Calculated properties

Compound, Space group, Case, observed, Functional, Remark, Result
In3GaP4, R3m, -1.5% [0001] uniaxial strain, -, LDA, -, me* 0.08 m_0
half-Heusler HfPtGe, F-43m, -, -, PW91, -, single-crystal elastic constant C44 76.10 GPa; Poisson's ratio (Voigt–Reuss–Hill average) 0.325; longitudinal wave speed cL in a polycrystal 4.287 km/s; transverse sound velocity vt of the polycrystalline aggregate 2.185 km/s; Debye characteristic temperature from elastic data 269.9 K
WNbC2, R-3m, -, -, PBE, -, density of states N(E) averaged over approximately EF ± 0.2 eV 0.424 states/eV per atom; mean magnitude of the group velocity on the Fermi surface 6.905 10⁵ m/s
zinc blende copper(I) bromide, -, I-4m2 before relaxation, band gap = 3.07 eV, GW (G0W0 from PBEsol), -, calculated smallest direct gap 1.269 eV
rock-salt HfN, Fm-3m, -, -, PBE, without LO-TO splitting, top zone-centre optical mode 479 cm⁻¹
HfTiN2, P4/mmm, -, -, HSE03, -, calculated band gap 0.00 eV
Ca2MgZn3O6, R3, biaxially strained by -2% in the (0001) plane, -, PBE, -, me* 0.27 m_0
NaOH, Pbcm, "+1.5% biaxial strain in the (010) plane, other dimensions held", -, mBJ, -, calculated band gap 6.73 eV
PbCo3Mn4O12, R-3, -, -, PBE+U, -, largest single-site spin moment (m_max) 3.950 μB
Pb2ZrTiO6, Pmm2, +3.6% biaxial strain in the (001) plane, -, rVV10, -, calculated band gap 2.30 eV
NbAl2, I4/mmm, pressure: 3 GPa, -, PBE, -, V/N 16.1 A^3/atom
GeSb2Te4 (GST124), -, ultrathin sheet, -, rev-vdW-DF2, doubtful, conduction band minimum below the vacuum level 4.09 eV
Ga3AlAs4, P-4m2, biaxially strained by -1% in the (001) plane, -, GFN1-xTB (tight binding), without LO-TO splitting, top zone-centre optical mode 344 cm⁻¹
LaYAl2O6, I-42m, biaxially strained by -1.2% in the (001) plane, -, PBEsol, -, lattice parameter a 5.199 angstrom; c-axis lattice parameter 7.614 angstrom; theoretical density 6.096 g cm⁻³; average nearest-neighbor distance ⟨dNN⟩ 1.988 angstrom; minimum distance from La to its nearest neighbors 2.477 angstrom; largest La–ligand distance in the first coordination shell 2.858 angstrom
AlB3N4, Pm, -, -, PBEsol, -, calculated smallest direct gap 3.506 eV
GeZrO4, P21/m, -, -, PBEsol, -, calculated band gap 3.62 eV